Calculated properties

1. InAl2GaAs2Sb2 (Cm): SCAN+rVV10 onset of strong absorption (10 per μm) 2.079 eV, reflectance at 589 nm 37.95 %, refractive index at 589 nm 4.146, extinction coefficient at 589 nm 0.497, refractive index at 193 nm 1.046, extinction coefficient at 193 nm 2.462
2. fergusonite TaLuO₄ (C2/c), (001) in-plane biaxial strain of -1%: DFT-PBEsol volume 11.6 Å³/atom [measured: unstrained TaLuO4 (P2/c): volume 11.92 Å³/atom (diffraction)]
3. NaInHfF6 (P312): BLYP electron effective mass 0.74 m_e
4. SnIn₂ (Fm3̄m), using the In₂Ge cell parameters: DFT-PBEsol (remark: doubtful) density of states within about 0.2 eV of the Fermi level 0.202 states/eV per atom
5. Ge3Si3C4 (R3m): DFT-r2SCAN lattice constant a 2.919 Å, lattice constant c 54.00 Å, density 4.378 g/cm³, mean distance to the nearest neighbour 1.978 Å
6. CoPb₂PO₆ (Fm3̄m): DFT-PBEsol formation energy -1.27 eV/atom
7. Hf₃PAs (Cmcm): DFT-HSE06 calculated band gap 0.00 eV
8. Fe₄Pd₃Pt (I4/mmm): PET-OMat-S (machine-learned potential) (remark: without LO-TO splitting) highest zone-center phonon 281 cm-1
9. C₆H₁₂Cl₂HgN₄O₃ (P1̄): BEEF-vdW calculated smallest direct gap 3.077 eV
10. NiAuF₆ (R3̄): PET-OMat-S (machine-learned potential) volume 13.5 Å³/atom
11. BeLiNaGeSe₄ (I4̄), uniaxially strained by -0.5% along [001]: DFT-PBEsol volume 22.6 Å³/atom
12. Cu₄CdMgP₄ (C2/m): DFT-HSE06 (remark: doubtful: it includes the strain energy of another functional's geometry) formation energy -0.04 eV/atom
13. CoRhSr₂Si₂ (P4̄m2), (001) in-plane biaxial strain of +1.2%: DFT-r2SCAN (remark: doubtful) energy relative to the unstrained cell 3.181 meV/atom
14. InCo₄BaO₇ (F4̄3m): MACE-MPA-0 (machine-learned potential) lowest optical phonon at the zone centre (negative if imaginary) -86.39 cm⁻¹
15. Ni₃Fe₂Ge (P3̄m1): CHGNet 0.3.0 (machine-learned potential) volume 11.7 Å³/atom
16. KIrO2 (P-3m1): DFT-HSE06 bulk modulus 126 GPa